ScCoH6 (scandium cobalt hydride) (#15) | r²SCAN | atomic volume: 6.6 Å³/atom
YGe2 (yttrium germanide) (#141) | r²SCAN | atomic volume: 21.6 Å³/atom
LiAcTeF2 (P-3m1) | HSE06 | atomic volume: 20.5 Å³/atom
half-Heusler CoNbSb | r²SCAN | atomic volume: 17.5 Å³/atom
NiAs2O6 (#162) | r²SCAN | atomic volume: 9.7 Å³/atom
CuLi2AsO4 (#31) | PBEsol | atomic volume: 10.9 Å³/atom
Ir2Si (iridium silicide) (#225) | r²SCAN | atomic volume: 14.7 Å³/atom
Mg-V-Mo compound MgV2Mo (#225) | r²SCAN | atomic volume: 15.6 Å³/atom
Sc2Ba3O5Br2 (#139) | HSE06+D3 | atomic volume: 18.3 Å³/atom
(C3H3N3)2(I2) (#2) | r²SCAN | atomic volume: 15.9 Å³/atom
NbMoCl6 (niobium molybdenum chloride) (#5) | r2SCAN+U+rVV10 | atomic volume: 24.1 Å³/atom
RbCoO2 (rubidium cobalt oxide) (#14) | r2SCAN+U | atomic volume: 17.6 Å³/atom
RbKGa2H4 (rubidium potassium gallium hydride) (#38) | r²SCAN | atomic volume: 19.0 Å³/atom
TiRu7B (titanium ruthenium boride) (#51), spin-restricted | r²SCAN | atomic volume: 13.0 Å³/atom
U2AsP (C2/c) | r²SCAN | atomic volume: 24.5 Å³/atom
KFeO2 (potassium iron oxide) (#46) | BEEF-vdW | atomic volume: 16.6 Å³/atom [lab value: KFeO2 (Pbca): volume = 15.55 Å³/atom (diffraction)]
Y-Ni-Pd-Tl compound Y3NiPd2Tl3 (#189) | r²SCAN | atomic volume: 21.5 Å³/atom
CaSiS3 (P212121) | r2SCAN+rVV10 | atomic volume: 21.7 Å³/atom
TbCo3B2 (terbium cobalt boride) (#191) | r²SCAN | atomic volume: 10.7 Å³/atom [lab value: volume = 11.07 Å³/atom (diffraction)]
Tc2NCl5 (#63) | r²SCAN | atomic volume: 22.1 Å³/atom
TlFeS2 (thallium iron sulfide) (#9) | r²SCAN | atomic volume: 24.8 Å³/atom [lab value: TlFeS2 (C2/m): volume = 23.69 Å³/atom (diffraction)]
ThUF9 (P422) | r²SCAN | atomic volume: 12.6 Å³/atom
PbSO3 (#62) | r²SCAN | atomic volume: 14.8 Å³/atom [lab value: PbSO3 (P21/m): volume = 14.77 Å³/atom (diffraction)]
AgK2AsBr6 (#225) | r2SCAN+rVV10 | atomic volume: 31.0 Å³/atom
BaCaTe2 (P4/nmm) | r2SCAN+rVV10 | atomic volume: 38.0 Å³/atom
CsRbSn2Br6 (cesium rubidium tin bromide) (#225) | HSEsol | atomic volume: 38.3 Å³/atom
Na2CuF4 (sodium copper fluoride) (#14) | r²SCAN | atomic volume: 12.0 Å³/atom [lab value: volume = 12.26 Å³/atom (diffraction)]
Mg2MnH7 (magnesium manganese hydride) (#77) | r²SCAN | atomic volume: 7.3 Å³/atom
LaPt2Ge2 (P4/nmm) | r²SCAN | atomic volume: 19.5 Å³/atom
PtGe2I6 (#43) | r2SCAN+rVV10 | atomic volume: 44.3 Å³/atom
Mn-Zn compound MnZn7 (#225) | r²SCAN | atomic volume: 13.9 Å³/atom
PbSb2O6-type SrSb2O6 | PBE | atomic volume: 15.1 Å³/atom [lab value: volume = 14.35 Å³/atom (294 K, diffraction)]